Computed values

With B1WC, we obtain for titanium on the lanthanum site (Ti_{La}) in LaVO4 (P2_1/c, no. 14) (site fraction 1/4) a calculated widest gap near the Fermi level of 3.046 eV, a calculated gap between filled and empty levels of 1.115 eV, a net spin moment of the cell of 1 μB and a largest spin moment on one atom of 0.676 μB. Experiment gives undoped LaVO4 (monoclinic monazite, P21/c) a band gap of 3.5 eV (powder).
With DFT (PBEsol), we obtain for CsNa4LiBi2 (P3m1, no. 156) a bulk modulus of 13 GPa.
Calculations on a (101) slab of Sc2Cu2Sn (P4/mbm, no. 127) (4.7 Å thick) with hybrid DFT (HSE06) yield a calculated band gap of 0.00 eV.
Calculations on a (100) slab of SnGe5 (Cmc2_1, no. 36) (12.3 Å thick hydrogen-passivated film) with DFT (PBEsol) yield an electron affinity of 3.53 eV.
Calculations on the (11-20) surface of SrAl2As2 (P63/mmc) (8.0 Å film) with vdW-DF2 yield a calculated smallest direct gap of 0.710 eV.
With MS-B86bl, we obtain for a neutral H interstitial in BaRuSbO6 (P312) (27-atom cell) a net spin moment of the cell of 8 μB and a largest spin moment on one atom of 1.916 μB.
Calculations on indium on the boron site (In_{B}) in CuBS2 (I-42d, no. 122) (site fraction 1/8) with DFT (r2SCAN) yield a substitution energy of 0.40 eV.
Calculations on Co2Pt2Ni5 (C2/m, no. 12) with PBEsol+DMFT yield a largest lasting moment of a d shell in the paramagnet of 1.417 μB, a largest instantaneous moment of a d shell of 1.822 μB and a mass enhancement of the quasiparticles of 2.862.
With SCAN+rVV10, we obtain for Nb2AuC (R-3m) a density of states within about 0.4 eV of the Fermi level of 0.487 states/eV per atom.
Calculations on Sn substituting for Si (site 4 of 9) in Ge5Si9C2 (Pm) (1 in 18) with GFN1-xTB (tight binding) yield a calculated gap between filled and empty levels of 0.000 eV.
Calculations on CeAgCd2 (Fm-3m) with DFT (PBEsol) yield a volume of 22.1 Å³ per atom.
Calculations on a neutral fluorine monovacancy (V_{F}) (site 1 of 2) in post-perovskite NaZnF3 (Cmcm, no. 63) (30 atoms/cell) with mBJ (remark: doubtful) yield a net spin moment of the cell of 1 μB.